Crystal & Space group & Case & expt. & Functional & Cell volume per atom [Å³ per atom] \\
\hline
rhombohedral Bi1 Cu1 & R3̄m, rhombohedral & - & - & PBEsol & 21 \\
trigonal O4 S1 Se1 Zn6 & P3̄m1, trigonal & - & - & PBE+D3(BJ) & 12 \\
TiSi2O6 & C222 & at 4 GPa & - & rev-vdW-DF2 & 15 \\
MnP-type CrP & - & - & volume 12.47 Å³/atom (diffraction) & PBEsol & 12 \\
TaTi3Si4 & Pmmm & - & - & PBEsol & 14 \\
Nb2WMo & Cmm2 & - & - & PBE & 17 \\
trigonal C5 N1 Zr6 & P3̄m1, trigonal & - & - & r2SCAN & 13 \\
InB7N8 & Imm2 & - & - & rev-vdW-DF2 & 10 \\